monoclinic Ge4 S1 Se1 Te2 (space group Pm, #6) was studied in SCAN, where its effective mass of electrons equals 0.34 m₀. Within PBEsol, Ni3Au4 (space group Cm) (spins ferromagnetic) is found to have an atomic volume of 14.2 Å^3/atom. PbZnSSe (space group P3m1) was studied in r2SCAN (remark: doubtful), where its m_h* (harmonic average over directions) equals 0.611 m₀. hexagonal Ba6 Li1 N2 Na1 (space group P-6m2, #187) (+3% (0001) biaxial strain) was studied in PW91, where its N(E) within ~0.2 eV of E_F equals 0.753 states/eV per atom. Within PBE, tetragonal B2 Mn1 Nb2 (space group P4/mbm, #127) (magnetic moments reversed on every other (100) plane) is found to have a net magnetization of 0.00 μB/atom. Within PBEsol, tetragonal Cu1 K1 N2 Nb1 (space group P-4m2, #115) (with the lattice vectors of KCuVN2) is found to have an average nearest-neighbour interatomic distance of 2.158 Å and a mean Nb-site bond distance (CN = 4) of 2.026 Å. trigonal Ga2 In1 Lu1 O6 (space group P-3m1, #164) was studied in PBEsol, where its lattice parameter a equals 3.372 Å, its unit-cell edge length c equals 11.82 Å, its mass per unit volume equals 7.491 g cm⁻³, its average nearest-neighbour interatomic distance equals 1.988 Å, its min. Lu–1NN distance equals 2.193 Å and its longest Lu–X distance (X = first-shell neighbor) equals 2.193 Å. Experimentally, unstrained SiC (3C (zinc blende), F-43m) has a highest zone-centre phonon of 797.5 cm⁻¹ (292 K, FTIR reflectance). 4H-carborundum (+2.4% (0001) biaxial strain) was studied in PBE (remark: without LO-TO splitting), where its highest-frequency Γ mode without LO–TO splitting equals 874 cm^-1. rhombohedral Fe3 O6 Sb1 (space group R3, #146) was studied in LDA, where its N(E) within ~0.2 eV of E_F equals 0.716 states/eV per atom, its spin polarization around the Fermi energy equals -21.78 % and its maximum site-projected spin moment equals 3.288 Bohr magnetons. Within PET-OMat-S (machine-learned potential), tetragonal K1 Mg1 Sb1 (space group P4/nmm, #129) (-2% (001) biaxial strain) is found to have an E_strain of 4.220 meV per atom and a mean in-plane stress (negative in compression) of -1.062 GPa. elpasolite cesium lithium lanthanum chloride (space group Fm-3m, #225) (external pressure of 2 GPa) was studied in HSE06@PBE (remark: doubtful: the result may have an error that comes from the set-up or the analysis), where its calculated minimum direct band gap equals 8.398 eV. Within PBE, trigonal Al2 Ta1 W1 (space group P3m1, #156) is found to have an atomic volume of 16.6 Å^3/atom. A sheet of Sn4S3Se (+0.75% biaxial strain in its plane) was studied in HSE06@PBE (remark: doubtful), where its electron affinity (EA) equals 3.17 eV. Within WC, trigonal C2 Ge1 Nb1 (space group P3m1, #156) is found to have a N(E) within ~0.4 eV of E_F of 0.225 states/eV per atom. orthorhombic indium oxide chloride (InOCl) (space group Fddd, #70) was studied in r2SCAN+D3(BJ)-ATM (remark: doubtful: the gap is so narrow that the bands may be inverted), where its m_h* (harmonic average over directions) equals 0.379 m₀. Within PBEsol, IrCu (space group P-6m2) is found to have a lattice parameter a of 2.655 Å, a unit-cell edge length c of 4.275 Å, a mass per unit volume of 16.28 g cm⁻³, an average nearest-neighbour interatomic distance of 2.630 Å, a min. Cu–1NN distance of 2.630 Å and a longest Cu–X distance (X = first-shell neighbor) of 2.655 Å. ZrNiSi2 (space group Pmc21) was studied in MACE-MPA-0 (machine-learned potential), where its atomic volume equals 15.0 Å^3/atom. rhombohedral Al1 Ga3 O6 (space group R3, #146) (+1.5% strain applied along the [0001] axis) was studied in PBEsol, where its total (electronic + ionic) dielectric constant equals 14.1. orthorhombic Al5 N1 P4 (space group Imm2, #44) (+1.6% strain applied along the [010] axis) was studied in PBE, where its longest N–X distance (X = first-shell neighbor) equals 2.115 Å and its strain averaged over the two transverse directions equals -0.462 %. trigonal Fe1 Pt1 Se2 (space group P-3m1, #164) was studied in MACE-MPA-0 (machine-learned potential), where its atomic volume equals 17.5 Å^3/atom. Within PBE, tetragonal Co6 Fe1 Pt7 (space group P4/mmm, #123) (-1.5% (001) biaxial strain) is found to have a N(E) within ~0.4 eV of E_F of 1.089 states/eV per atom, a spin polarization around the Fermi energy of -57.12 %, a maximum site-projected spin moment of 2.944 Bohr magnetons, an E_strain of 6.485 meV per atom and a mean in-plane stress (negative in compression) of -5.384 GPa. Within EAM (force field), rhombohedral Ag1 W3 (space group R-3m, #166) (remark: without LO-TO splitting) is found to have a highest-frequency Γ mode without LO–TO splitting of 228 cm^-1. Within r2SCAN, TiTaCN (space group R3m) (at 6 GPa) is found to have a N(E) within ~0.2 eV of E_F of 0.319 states/eV per atom and a mean carrier speed at the Fermi energy of 6.898 10⁵ m/s. Within HSE06@PBE, rhombohedral Cd1 Ge1 Mg1 O6 Pb1 (space group R3, #146) is found to have a calculated band gap of 1.86 eV. cubic Ge3 Sn5 (space group P-43m, #215) was studied in GFN1-xTB (tight binding), where its atomic volume equals 29.6 Å^3/atom. monoclinic Mo5 N8 Nb3 (space group Cm, #8) (-0.8% strain applied along the [100] axis) was studied in PBE, where its atomic volume equals 10.3 Å^3/atom. Within CHGNet 0.3.0 (machine-learned potential), tetragonal hafnium zirconate (HfZrO4) (space group P-4m2, #115) (external pressure of 16 GPa) (remark: without LO-TO splitting) is found to have a highest-frequency Γ mode without LO–TO splitting of 709 cm^-1. hexagonal Co6 Ge6 Ti1 (space group P6/mmm, #191) (-2% (11-20) biaxial strain) was studied in PBE, where its calculated band gap equals 0.00 eV. Within PET-OMat-S+D3(BJ) (machine-learned potential), 2H-gallium monosulfide (+0.8% (0001) biaxial strain) is found to have an E_strain of 1.200 meV per atom and a mean in-plane stress (negative in compression) of 1.124 GPa. Within PBE, hexagonal Cd1 Cl1 H1 O1 (space group P6_3mc, #186) (under uniaxial strain of +2.4% in the [11-20] direction, other dimensions fixed) is found to have a lowest zone-center optical phonon frequency (negative if imaginary) of 11.79 cm^-1, a relative permittivity ε_r (electronic contribution, averaged over directions) of 3.450 and a n_∞ (orientational average) of 1.858. Within r2SCAN, hexagonal Mo1 Pt9 (space group P-6m2, #187) is found to have an atomic volume of 15.4 Å^3/atom. Within HSE06@PBE, trigonal S1 Te5 Zn6 (space group P31m, #157) is found to have a calculated minimum direct band gap of 1.924 eV.